Ge1 N1 Na1 in No. 186 by HSE06 → calculated smallest direct gap 2.95 eV
Al2 As5 Cu1 Si2 in No. 1 by HSE06 → calculated smallest direct gap 1.43 eV
Co1 Cr4 O8 Zn1 in No. 216 by r2SCAN+U → calculated smallest direct gap 2.95 eV
Al2 O6 Sr3 in No. 14 by HSE06 → calculated smallest direct gap 5.32 eV, crystal density 4.08 g/cm³, formation energy ΔE_cp relative to the most competing phases 6 meV/atom [measured: Al2 O6 Sr3 (Pa-3): band gap = 6.3 eV]
WMo3S8 in P63/mmc by HSE06+D3 → calculated smallest direct gap 2.20 eV, crystal density 6.00 g/cm³, formation energy ΔE_cp relative to the most competing phases 8 meV/atom
WMo2O6 in P-31m by r2SCANh → calculated smallest direct gap 1.34 eV, bandgap calculated with spin–orbit coupling (SOC) 1.10 eV, crystal density 8.02 g/cm³
Mg2 N3 Ta1 in No. 36 by HSE06 → calculated smallest direct gap 4.33 eV, bandgap calculated with spin–orbit coupling (SOC) 4.14 eV
ordered Ge₀.₂₅Si₀.₇₅C in No. 121 by HSE06 → calculated smallest direct gap 2.39 eV, crystal density 3.99 g/cm³
ordered Hf₀.₅Ti₀.₅O₂ in No. 18 by HSE06 → calculated smallest direct gap 4.37 eV, bandgap calculated with spin–orbit coupling (SOC) 4.37 eV [measured: Hf0.5Ti0.5O2 (orthorhombic, Pbcn): optical gap = 3.42 eV (film, annealed, indirect allowed transition, XPS Hf:Ti 0.38:0.62, optical absorption)]
K3MgTiBr9 in P63 by r²SCAN → calculated smallest direct gap 1.92 eV
Cd2 Cu1 Sb2 Se6 Tl1 in No. 121 by HSE06 → calculated smallest direct gap 1.84 eV
Al1 O3 Sc1 in No. 160 by HSEsol → calculated smallest direct gap 6.33 eV, crystal density 3.93 g/cm³, formation energy ΔE_cp relative to the most competing phases 56 meV/atom [measured: Al1 O3 Sc1 (perovskite, Pnma): density = 4.28 g/cm³]
Al1 Be2 Cu1 O4 in No. 164 by r2SCAN+U → calculated smallest direct gap 3.36 eV
BaAl2Sb4 in C2/m by HSE06 → calculated smallest direct gap 0.57 eV
CaO in Cmmm by HSE06 → calculated smallest direct gap 4.26 eV, crystal density 3.04 g/cm³, formation energy ΔE_cp relative to the most competing phases 131 meV/atom [measured: CaO (lime, cubic, Fm-3m): density = 3.32 g/cm³; CaO (phase not stated): smallest direct gap = 6.93 eV (85 K, from exciton states)]
Ca5 Ga6 O14 in No. 36 by HSE06 → calculated smallest direct gap 4.91 eV
Hf1 N4 Nb2 O1 in No. 36 by r²SCAN → calculated smallest direct gap 1.38 eV
Tl2Ca2O5 in C2/m by HSE06 → calculated smallest direct gap 1.74 eV
4H-SiC in No. 186 by HSE06 → calculated smallest direct gap 4.38 eV [measured: SiC (3C, F-43m): smallest direct gap = 6.0 eV (298 K)]
Mo3 S6 Se2 W1 in No. 187 by HSE06+D3 → calculated smallest direct gap 1.35 eV, bandgap calculated with spin–orbit coupling (SOC) 1.06 eV, crystal density 6.62 g/cm³, formation energy ΔE_cp relative to the most competing phases 26 meV/atom
Al1 Ge2 P1 in No. 160 by HSE06 → calculated smallest direct gap 1.53 eV
Bi1 Mg1 Na1 in No. 61 by r²SCAN → calculated smallest direct gap 0.28 eV
B2 O5 Si1 in No. 5 by HSE06 → calculated smallest direct gap 8.37 eV, crystal density 2.78 g/cm³, formation energy ΔE_cp relative to the most competing phases 75 meV/atom
Sc1 Se2 Tl1 in No. 166 by HSE06 → calculated smallest direct gap 2.00 eV
TiRuO4 in Cmmm by SCAN → calculated smallest direct gap 0.42 eV
Ir4 Li1 O24 Sm9 in No. 80 by HSE06 (remark: 4f levels left out) → calculated smallest direct gap 1.70 eV
In2 O4 Sr1 in No. 227 by HSE06 → calculated smallest direct gap 3.33 eV, bandgap calculated with spin–orbit coupling (SOC) 3.33 eV, crystal density 6.00 g/cm³, formation energy ΔE_cp relative to the most competing phases 33 meV/atom [measured: In2 O4 Sr1 (orthorhombic, Pnma): band gap = 3.67 eV (powder, diffuse reflectance); In2 O4 Sr1 (tunnel structure, Pnma): band gap = 3.6 eV]
B1 C1 Li1 in No. 160 by vdW-DF3-opt2 → calculated smallest direct gap 1.33 eV
Ba11SnSiAs8 in Iba2 by HSE06 → calculated smallest direct gap 0.92 eV
Ca1 Cl6 Cs2 Ge1 in No. 225 by HSE06 → calculated smallest direct gap 4.71 eV
La2GaN3 in Pnma, no spin by r2SCANh → calculated smallest direct gap 1.44 eV, crystal density 7.12 g/cm³ [measured: La2GaN3 (phase not stated): density = 6.97 g/cm³ (167 K, calculated from X-ray cell)]
C₄H₁₁NBr₂ in No. 62 by HSE06 → calculated smallest direct gap 5.51 eV